HISS predicts that a (1 1 0)-oriented surface of fluorite-type RaF₂ (film thickness 9.0 Å) has a calculated energy band gap of 7.75 eV.
rVV10 gives a two-dimensional crystal of Zr₂TaSe₆ (space group R3̄) (1L) a calculated energy band gap of 0.00 eV.
PBEsol predicts that a (0 1 0)-oriented surface of GaAlAsSb (space group Pmc2₁) (film thickness 21.6 Å) has a calculated energy band gap of 0.23 eV.
PBEsol gives a (1 1 0)-oriented surface of Co₃Ga₂Al (space group P4/mmm) (film thickness 4.0 Å) a calculated energy band gap of 0.00 eV.
HSE06 gives a two-dimensional crystal of Mo₃S₂SeTe₃ (space group Cm) (thickness of 2 layers) a calculated energy band gap of 1.14 eV.
HISS predicts that the (010) surface of Na2AuCoO4 (space group Amm2) (9.0 Å film) (remark: not the ground state) has a calculated energy band gap of 3.30 eV.
HISS gives the (100) surface of RuNi4Al5 (space group C2/m) (5.9 Å film) a calculated energy band gap of 0.00 eV.
In the lab, As2S3 (monoclinic alpha (orpiment), P21/c) shows a band gap of 2.7 eV (optical absorption). LDA predicts that As₂S₃ (space group C2/m) has a calculated energy band gap of 0.70 eV.
r2SCAN gives the (110) surface of VMn5Ga4 (space group P4/mmm) (8.0 Å film) (remark: doubtful) a calculated energy band gap of 0.00 eV.
PBEsol gives a (1 1 0)-oriented surface of CaV₃O₈ (space group C2/m) (film thickness 9.3 Å) a calculated energy band gap of 0.32 eV.
HSE06 predicts that a (0 1 0)-oriented surface of orthogersdorffite (NiAsS) (film thickness 16.8 Å) has a calculated energy band gap of 0.00 eV.
PBEsol+DMFT predicts that YTi2Al4 (space group I4/mmm) has a calculated energy band gap of 0.00 eV.
r²SCAN+SOC gives a (0 0 1)-oriented surface of PtAg₈ (space group I4/mmm) (film thickness 8.0 Å) a calculated energy band gap of 0.00 eV.
HSE06 gives a (1 0 0)-oriented surface of HfTi₂N₂ (space group Immm) (film thickness 4.6 Å) a calculated energy band gap of 0.00 eV.
HSE06 gives a (0 0 1)-oriented surface of Ta₄Nb (space group I4/m) (film thickness 8.2 Å) a calculated energy band gap of 0.00 eV.
HSE06 predicts that a (0001)-oriented surface of SrAg₂S₂ (space group P3̄m1) (film thickness 13.8 Å) has a calculated energy band gap of 1.85 eV.
PBEsol predicts that a (1 0 0)-oriented surface of MoAl₄ (space group I4/m) (film thickness 16.4 Å) has a calculated energy band gap of 0.00 eV.
HISS gives the (110) surface of CaZnIn4 (space group Cmcm) (13.0 Å film) a calculated energy band gap of 0.00 eV.
Experiment gives bulk UB2C (β, rhombohedral, R-3m) a band gap of 0 eV (a metal, no gap). HSE06 predicts that a (0 0 1)-oriented surface of UB₂C (space group Pmma) (film thickness 12.2 Å) has a calculated energy band gap of 0.00 eV.
PBEsol gives a (112̄0)-oriented surface of RuTlTeO₆ (space group P312) (film thickness 7.9 Å) a calculated energy band gap of 0.00 eV.
mBJ gives CsK₃V₄N₈ (space group P4̄m2) a calculated energy band gap of 0.91 eV.
HSE12s gives a (101̄1)-oriented film of CoNi₂Al₂ (film thickness ~9 Å, plane indexed on the ordered lattice, In replacing the outermost Al atoms) a calculated energy band gap of 0.00 eV.
r2SCAN gives a (101̄1)-oriented surface of MnFe₆Ge₆ (space group P6/mmm) (film thickness 7.5 Å) a calculated energy band gap of 0.00 eV.
PBEsol predicts that a (101̄1)-oriented surface of Pt₂Te (space group P6₃/mmc) (film thickness 12.6 Å) has a calculated energy band gap of 0.00 eV.